Simulation summary

At the r2SCAN+D3(BJ) level, C4H11NO2S (Pmn21) (+2.25% shear strain between [100] and [001]) shows a harmonic mean of the directional hole effective masses of 1.480 m_e, a total energy per atom referenced to zero strain of 0.196 meV/atom and a shear stress τ of 0.340 GPa.
At the r2SCAN level, orthorhombic NiGe (Pnma) shows an average volume per atom of 13.3 Å³ per atom. Experimentally, it has a volume of 13.40 Å³/atom (diffraction).
At the r2SCAN level, Ta2MoPd9 (P4/mmm) (remark: doubtful) shows a largest single-site spin moment (m_max) of 2.731 μB.
At the TASK level, NaCl-type ScSe shows a D(E) averaged from about 0.2 eV below to about 0.2 eV above EF of 0.590 states/eV per atom and a mean Fermi velocity ⟨vF⟩ of 6.850 10⁵ m/s.
At the PBEsol level, Mg2CdZnS4 (P3m1) shows a single-crystal elastic constant C13 of 44.30 GPa, a single-crystal elastic constant C33 of 105.5 GPa, a single-crystal elastic constant C44 of 16.99 GPa, a Poisson's ratio (Voigt–Reuss–Hill average) of 0.355, a polycrystalline P-wave velocity of 5.212 km/s and a polycrystalline transverse sound velocity of 2.472 km/s.
At the PBEsol level, Pb3SnTe4 (C2/m) (+1% biaxial strain in the (001) plane, other dimensions held) (remark: doubtful) shows an electron band mass of 0.12 m_e.
At the TM level, C26H12Se8 (P-1) (on the lattice of C26H12S8) shows an electron band mass of 2.57 m_e.
According to LDA, C2H10N2Se5 (P21212) (remark: doubtful: it includes the strain energy of another functional's geometry) has a formation enthalpy of -0.13 eV per atom.
At the LDA level, TiCo5 (F-43m) (+1.5% (001) biaxial strain) shows a total energy per atom referenced to zero strain of 5.378 meV/atom and an average in-plane normal stress (+ tensile, − compressive) of 5.073 GPa.
At the PBEsol level, DyCoAl2 (Cmcm) shows a unit-cell parameter a of 4.032 angstrom, a b-axis lattice constant of 9.514 angstrom, a lattice constant c of 7.046 angstrom, a theoretical density of 6.769 g/cm³ and a mean NN distance of 2.508 angstrom.
According to MACE-MPA-0 (machine-learned potential), Zr2TiNbSi4 (Pm) has a lowest optical phonon frequency at Γ (imaginary shown as negative) of 126.0 cm-1.
At the rVV10 level, SnSe (R-3m) shows an average volume per atom of 30.0 Å³ per atom. Experimentally, SnSe (Fm-3m) has a volume of 27.27 Å³/atom (diffraction).
According to MACE-MPA-0 (machine-learned potential), HfV2Te4 (Cm) has a shear modulus (VRH average) of 27.29 GPa, an aggregate Young's modulus Y (VRH) of 67.55 GPa, a Poisson's ratio (Voigt–Reuss–Hill average) of 0.238, a polycrystalline P-wave velocity of 3.273 km/s, a polycrystalline transverse sound velocity of 1.920 km/s and a Debye characteristic temperature from elastic data of 215.8 K.
At the vdW-DF-cx level, C24H12 (P21/c) (P = 6 GPa) shows a calculated direct gap Eg,dir of 2.277 eV. Measurements on C24H12 (P21/c) find an optical gap of 2.8 eV (film, 100 nm, electron energy-loss spectroscopy).
At the PBEsol level, CSi5 (C222) shows an average volume per atom of 16.3 Å³ per atom.
At the LDA level, Ba3Mg2Cu2Sb4 (P-3m1) (remark: doubtful: the gap is so narrow that the bands may be inverted) shows an electron band mass of 0.48 m_e.
According to r2SCAN, IrRh3Al12 (Imm2) has a formation enthalpy of -0.72 eV per atom.
At the HSE06 level, Ag3CuSe2 (R32) shows a calculated band-gap energy of 0.45 eV.
According to PBEsol, ordered BeS0.5Se0.5 (I-42d) ((100) plane strained biaxially by -3%, remaining dimensions unchanged) (remark: doubtful) has an electron band mass of 0.34 m_e.
According to r2SCAN, VCo2Pt (P4/mmm) (remark: doubtful) has a K0 of 196 GPa.
At the HSE06 level, In4CdS3 (P2/c) shows a calculated band-gap energy of 0.00 eV.
According to bond-order (force field), ZnTe (P6422) (remark: doubtful: it relaxed to a cell whose proportions differ from the given one's by over 8%) has an average volume per atom of 24.6 Å³ per atom. Experimentally, ZnTe (F-43m) has a volume of 28.22 Å³/atom (diffraction).
According to r2SCAN, BaMnAs2O8 (C2/m) has a largest single-site spin moment (m_max) of 2.797 μB.
At the r2SCAN level, Sn5Ge10Pb (P3m1) (-1% (0001) biaxial strain) (remark: doubtful) shows a total energy per atom referenced to zero strain of 2.377 meV/atom.
At the r2SCAN+rVV10 level, HfVSe2Te2 (Cm) shows a calculated band-gap energy of 0.00 eV.
At the MACE-MPA-0 (machine-learned potential) level, HfSnTe4 (C2/m) (remark: doubtful: it includes the strain energy of another functional's geometry) shows a formation enthalpy of -0.48 eV per atom.
According to sX-LDA, HNiOF (R3m) (UUDD spin arrangement) has a calculated band-gap energy of 5.88 eV.
At the PET-OMAD-S (machine-learned potential) level, lithium niobite (LiNbO2) (ε_[1-100] = +3%, uniaxial) shows an average volume per atom of 9.6 Å³ per atom. Experimentally, unstrained LiNbO2 (P63/mmc) has a volume of 9.66 Å³/atom (diffraction).
According to r2SCAN+D3(BJ), LiH4PCO3 (P21/c) (ε_[010] = +1.2%, uniaxial) (remark: doubtful: the cell may not be fully relaxed) has an electron band mass of 0.61 m_e.
At the r2SCAN+D3(BJ) level, C16H8Br2N2O2 (P21/c) shows a harmonic mean of the directional hole effective masses of 4.409 m_e.
According to r2SCAN+rVV10, HfSnS3Te (P3m1) has a calculated band-gap energy of 0.00 eV.
At the rev-vdW-DF2 level, ZrS2O8 (C2/m) shows a formation enthalpy of -1.91 eV per atom. Experimentally, ZrS2O8 (Pnma) has a formation enthalpy of -2217.1 kJ/mol (298 K).